DFT results

Q: What does r2SCAN+D3(BJ) give for laitakarite (Bi<sub>4</sub>Se<sub>3</sub>) (-1.2% [11-20] uniaxial strain)?
A: The volume per atom is 31 Å³/atom.
In the lab, unstrained Bi4Se3 (R-3m) shows a volume of 30.08 Å³/atom (diffraction).